Simulation summary

Crystal; Symmetry; Method; Result; observed
cubic Ta2Ru6B; Fm-3m, No. 225; anisotropic Eliashberg theory in PBEsol; superconducting temperature by anisotropic Eliashberg theory 2.1 K; -
tetragonal ScSn2; I41/amd, No. 141; the Boltzmann equation for a metal (r2SCAN, scaled by Ziman's formula, with PBEsol's spin-orbit correction); phonon-limited resistivity at 77 K by Ziman's formula in r2SCAN, with any correction for spin-orbit coupling 5.92 μΩ cm; -
orthorhombic Pr3Ni4Ge4; Immm, No. 71; r²SCAN; "resistivity at 300 K of a square wire 8 nm wide in r2SCAN, with any correction for spin-orbit coupling 60.8 μΩ cm; Drude lifetime of the electrons at 300 K in r2SCAN, with any correction for spin-orbit coupling 7.3 fs; phonon-limited resistivity at 77 K by Ziman's formula in r2SCAN, with any correction for spin-orbit coupling 10.36 μΩ cm; plasma energy in r2SCAN, with any correction for spin-orbit coupling 3.51 eV; rise of the phonon-limited resistivity with temperature at 300 K in r2SCAN, with any correction for spin-orbit coupling 0.351 % per K; ratio of the highest to the lowest resistivity by direction 1.47"; -
Sc3Cu4Si4; Immm; r2SCAN with the coupling to phonons; Sommerfeld coefficient γ in r2SCAN, with any correction for spin-orbit coupling 5.77 mJ/(mol K²); -
tetragonal ordered YSe0.8S0.2; I4/mmm, No. 139; r2SCAN+rVV10; volume 23.1 Å³ per atom; -
monoclinic La2Cu7Ga3; P2/m, No. 10; r²SCAN; formation energy -0.34 eV per atom; -
MgZn3S4; I-42m; HSE; calculated band gap 3.67 eV; Zn0.75Mg0.25S (alloy, P63mc): band gap 3.95 eV (film, 300 K, optical transmission)
tetragonal URuSb2; P4/nmm, No. 129; r²SCAN; bulk modulus 85 GPa; -